Calculated properties

| Formula | Space group | Theory | Result | observed |
|---|---|---|---|---|
| wurtzite gallium nitride | P6_3mc | SCAN | mean atomic volume 11.4 Å3/atom | volume 11.52 Å³/atom (diffraction) |
| WMgSr2S6 | I4/m | PBEsol | density 4.472 g/cm³; average nearest-neighbour interatomic distance 2.503 Å; cell parameter a 6.528 Å; unit-cell parameter c 10.04 Å; S-site bond length averaged over the 2 nearest neighbours 2.441 Å | - |